Q: What does DFT (PBEsol) give for Ni$_{4}$PdIr$_{3}$ (Pmm2, No. 25)?
A: The density is 15.33 g/cm3, the average nearest-neighbour interatomic distance is 2.485 Å, the a is 2.645 Å, the b lattice parameter is 3.625 Å, the c-axis length is 10.37 Å and the mean distance between the iridium site and the 12 closest atoms is 2.615 Å.

Q: What does PBEsol+D3(BJ) give for HI (Pnma, No. 62)?
A: The average volume per atom is 23.5 Å^3/atom.
In experiments on HI (C2/c), the volume is 28.91 Å³/atom (diffraction).

Q: What does DFT (r2SCAN) give for PuNaKCl$_{6}$ (Cm, No. 8) (+2% biaxial strain in the (001) plane)?
A: The magnetic moment is 0.44 μB/atom.

Task: estimate the vdW-DF3-opt2 result for C$_{20}$H$_{28}$I$_{2}$O$_{4}$ (P2$_{1}$/c, No. 14) (remark: doubtful).
Answer: m$_{h}$* (harmonic average over directions) 3.643 m_e

Task: estimate the HSE12+SOC result for NaAgBaSe$_{2}$ (Cmme, No. 67).
Answer: average electron effective mass 0.19 m_e

Task: estimate the DFT (PBEsol) result for InZn$_{2}$Pd$_{3}$ (P4/mmm, No. 123).
Answer: calculated E$_{gap}$ 0.00 eV

Q: What does DFT (r2SCAN) give for CuLi$_{2}$PS$_{4}$ (Pc, No. 7) (on the lattice of Li2CuSbS4) (remark: doubtful)?
A: The m$_{h}$* (harmonic average over directions) is 2.089 m_e.

Task: estimate the DFT (r2SCAN) result for Hf$_{3}$ScC$_{2}$Se$_{2}$ (P3m1, No. 156) (on the lattice of ScHf3C2S2).
Answer: average nearest-neighbour interatomic distance 2.374 Å and mean distance between the selenium site and the 6 closest atoms 2.685 Å

Q: What does DFT (r2SCAN) give for FeLuC$_{2}$ (P4/nmm, No. 129)?
A: The c$_{13}$ is 36.54 GPa, the c$_{33}$ is 338.9 GPa, the c$_{44}$ is 71.38 GPa, the maximum spin magnetic moment on a single atom is 2.212 Bohr magnetons, the Poisson's ratio (Voigt–Reuss–Hill average) is 0.228 and the polycrystalline P-wave velocity is 5.438 km/s.

Task: estimate the DFT (r2SCAN) result for GaAlY$_{2}$ScN$_{5}$ (Cm, No. 8).
Answer: E$_{form}$ -1.41 eV per atom

Task: estimate the DFT (r2SCAN) result for rocksalt TiC (Fm$\bar{3}$m, No. 225) (remark: without LO-TO splitting).
Answer: highest-frequency Γ mode without LO–TO splitting 509 cm-1

Q: What does DD-r2SCANH give for chalcopyrite CdGeP2 (I-42d) (+1.6% biaxial strain in the (110) plane)?
A: The calculated direct band gap is 1.475 eV and the median photon energy hν for optical transitions is 4.395 eV.
When unstrained CdGeP2 (chalcopyrite, I-42d) is measured, the band gap is 1.72 eV (298 K, direct).

Q: What does LAK give for Hf2PtNiSi2 (R3m)?
A: The m$_{h}$* (harmonic average over directions) is 0.585 m_e.

Task: estimate the GFN1-xTB (tight binding) result for SnAg$_{8}$ (I4/mmm, No. 139).
Answer: incompressibility 128 GPa

Q: What does mTASK give for SrTeWO$_{6}$ (P3, No. 143) (on the lattice of BaTeWO6) (remark: doubtful)?
A: The average electron effective mass is 2.74 m_e.

Q: What does DFT (r2SCAN) give for ordered Cd$_{0.75}$Hg$_{0.25}$Te (Pm$\bar{3}$m, No. 221)?
A: The average volume per atom is 28.2 Å^3/atom.